Calculated properties

Formula  Symmetry  System  experimental value  Functional  Remark  Result
α-CdO₄S  -  copper replacing cadmium (Cu_Cd), 1 in every 4 substituted  -  r2SCAN  -  computed max. energy gap near EF 2.171 eV; computed HOMO-LUMO gap 1.036 eV
ordered In₀.₂₅Ga₀.₇₅S  P3m1, No. 156  zinc replacing gallium (Zn_Ga) (site 1 of 3), 1 in every 12 substituted  -  LDA  doubtful  computed max. energy gap near EF 0.642 eV
ClCs₄F₂I  P4/m, No. 83  tellurium replacing chlorine (Te_Cl), 1 in every 4 substituted  -  HSEsol  -  computed max. energy gap near EF 2.634 eV; computed HOMO-LUMO gap 1.452 eV; total spin moment ms of the cell 1 μ_B; maximum local spin moment 0.466 μ_B
HfO₄Sn  Cmmm, No. 65  neutral oxygen-site vacancy (V_O) (next to 2 Hf and 1 Sn), supercell size: 24 atoms  -  r2SCAN  -  computed max. energy gap near EF 2.686 eV; computed HOMO-LUMO gap 2.686 eV
CuGaSSe  Cc, No. 9  +0.75% biaxial strain in the (001) plane, {001} in the parent tetragonal cell  unstrained CuGaSSe (I-42d): optical gap = 1.92 eV (temperature not clearly stated, probably 77 K, absorption)  PBE  -  computed max. energy gap near EF 0.307 eV; computed HOMO-LUMO gap 0.307 eV
Zn2SSe  R3m  Sb substituting for Zn (next to 3 S and 1 Se), 1 in 14  -  mBJ  -  computed max. energy gap near EF 1.230 eV; computed HOMO-LUMO gap 0.921 eV
ordered WSe₀.₂₅S₁.₇₅  -  neutral sulfur-site vacancy (V_S) (site 2 of 3) in a sheet, supercell size: 36 atoms  -  PBEsol  -  computed max. energy gap near EF 1.366 eV; computed HOMO-LUMO gap 1.366 eV
K4ZnP2  R-3m  Ga substituting for Zn, under +3% of biaxial strain in the (0001) plane (on the ordered crystal's own axes), 1 in 4  -  HSE03  -  computed max. energy gap near EF 0.944 eV; computed HOMO-LUMO gap 0.000 eV; maximum local spin moment 0.017 μ_B
spinel Ga₂O₄Zn  -  -  -  LDA  -  computed max. energy gap near EF 2.570 eV; computed HOMO-LUMO gap 2.570 eV
zincblende AlP  -  arsenic replacing phosphorus (As_P), 1 in every 16 substituted  undoped AlP (F-43m): band gap = 2.45 eV (300 K, indirect)  PBEsol  -  computed max. energy gap near EF 1.369 eV; computed HOMO-LUMO gap 1.369 eV
ordered In₀.₅Al₀.₅P₀.₅As₀.₅  Pmm2, No. 25  neutral arsenic antisite on the indium site (As_In), supercell size: 32 atoms  -  mBJ  -  computed max. energy gap near EF 0.740 eV; computed HOMO-LUMO gap 0.740 eV
PtSSe  P3m1, No. 156  aluminum replacing platinum (Al_Pt) (next to 6 Se), 1 in every 8 substituted  -  r2SCAN  -  computed max. energy gap near EF 0.329 eV; computed HOMO-LUMO gap 0.000 eV
alpha-quartz O₂Si  -  neutral oxygen-site vacancy (V_O), supercell size: 27 atoms  undoped O2Si (hexagonal, P3121): band gap = 8.9 eV (direct)  r2SCAN+D3(BJ)  -  computed max. energy gap near EF 6.074 eV; computed HOMO-LUMO gap 6.074 eV
ordered Cd₀.₂₅Zn₀.₇₅S  P3m1, No. 156  neutral zinc-site vacancy (V_Zn) (site 1 of 3), supercell size: 32 atoms  Cd0.25Zn0.75S (alloy, P63mc): band gap = 3.2 eV (film, optical absorption)  LDA  doubtful: the moment doesn't fit the electron count, so bands are partly filled on this k-mesh  computed max. energy gap near EF 1.463 eV; computed HOMO-LUMO gap 0.000 eV
Al₂LaO₆Y  Imm2, No. 44  mercury replacing aluminum (Hg_Al), 1 in every 8 substituted  -  HSE03  -  computed max. energy gap near EF 4.011 eV; computed HOMO-LUMO gap 0.868 eV; total spin moment ms of the cell 1 μ_B; maximum local spin moment 0.242 μ_B
InGa2AlO6  R3  Ge substituting for Ga (site 2 of 2), 1 in 8  -  PBE  -  computed max. energy gap near EF 2.339 eV; computed HOMO-LUMO gap 0.000 eV
elpasolite AgCl₆Cs₂Sb  -  -  -  PBEsol  -  computed max. energy gap near EF 1.123 eV; computed HOMO-LUMO gap 1.123 eV
wurtzite MgO  P63mc  N substituting for O, 6.25% N  undoped MgO (Fm-3m): band gap = 7.7 eV (approximate)  HSE06  doubtful  computed max. energy gap near EF 2.609 eV
Sn3S2Se4  P3m1  neutral S vacancy (site 1 of 2), 36-atom cell  -  HSE06  -  computed max. energy gap near EF 0.967 eV; computed HOMO-LUMO gap 0.967 eV
TiSi4C5  R3m  N substituting for C (site 2 of 5), 1 in 20  -  LDA  -  computed max. energy gap near EF 1.154 eV; computed HOMO-LUMO gap 0.000 eV
MnRbSb  P4/nmm, No. 129  zinc replacing manganese (Zn_Mn), (001) biaxial strain ε∥ = -1.5% (ordered-cell indexing), 1 of 8 sublattice sites  -  BLYP  -  computed max. energy gap near EF 0.436 eV; computed HOMO-LUMO gap 0.436 eV
ordered Ga₀.₅Al₀.₅As  P3m1, No. 156  tin replacing gallium (Sn_Ga) (site 3 of 3), 1 in every 9 substituted  -  HSE06  doubtful: the moment doesn't fit the electron count, so bands are partly filled on this k-mesh  computed max. energy gap near EF 1.221 eV; computed HOMO-LUMO gap 0.000 eV; total spin moment ms of the cell 0.500 μ_B; maximum local spin moment 0.051 μ_B
ordered Mg₀.₅Zn₀.₅O  P4̄m2, No. 115  neutral magnesium antisite on the zinc site (Mg_Zn), supercell size: 64 atoms  Mg0.5Zn0.5O (alloy, P63mc): band gap = 4.5 eV (film)  PBE0@PBE  -  computed max. energy gap near EF 4.493 eV; computed HOMO-LUMO gap 4.493 eV
HfO₈SiZr₂  I4̄, No. 82  neutral oxygen self-interstitial (Oᵢ), supercell size: 24 atoms  -  RPBE  -  computed max. energy gap near EF 4.079 eV; computed HOMO-LUMO gap 4.079 eV
AsGa₂InP₂  Cm, No. 8  neutral gallium antisite on the indium site (Ga_In), supercell size: 30 atoms  -  HSE06@PBE  -  computed max. energy gap near EF 1.492 eV; computed HOMO-LUMO gap 1.492 eV
Bi4S3Te3  P-1  neutral Bi vacancy (site 1 of 2), 30-atom cell  undoped Bi2Te1.5S1.5 (alloy, R-3m): band gap = 0.2 eV (ARPES at 10-80 K)  HSE03  doubtful  computed max. energy gap near EF 0.344 eV
ZnCd2SSe2  Cm  neutral S interstitial, 30-atom cell  -  PBE0@PBE  -  computed max. energy gap near EF 2.265 eV; computed HOMO-LUMO gap 2.265 eV
Ba2CaMoO6  I4/m  -  -  B3LYP  -  computed max. energy gap near EF 3.854 eV; computed HOMO-LUMO gap 3.854 eV
AlIn₂O₆Sc  P6̄m2, No. 187  -  -  HSE03  -  computed max. energy gap near EF 3.632 eV; computed HOMO-LUMO gap 3.632 eV
O₆Si₂Ti  C222, No. 21  neutral oxygen-site vacancy (V_O) (next to 2 Si), supercell size: 36 atoms  -  HSE03  -  computed max. energy gap near EF 4.848 eV; computed HOMO-LUMO gap 4.848 eV
FeNbO₄  F222, No. 22  tin replacing iron (Sn_Fe), 1 in every 8 substituted  undoped FeNbO4 (phase not stated): optical gap = 2.05 eV (indirect, photoelectrolysis quantum efficiency)  PBE  doubtful: the moment doesn't fit the electron count, so bands are partly filled on this k-mesh  computed max. energy gap near EF 0.808 eV; computed HOMO-LUMO gap 0.000 eV
Ge₃N₈Si₂Ti  Pm, No. 6  sulfur replacing nitrogen (S_N) (site 2 of 8), 1 in every 24 substituted  -  HSE06  -  computed max. energy gap near EF 1.990 eV; computed HOMO-LUMO gap 1.185 eV; total spin moment ms of the cell 1 μ_B; maximum local spin moment 0.391 μ_B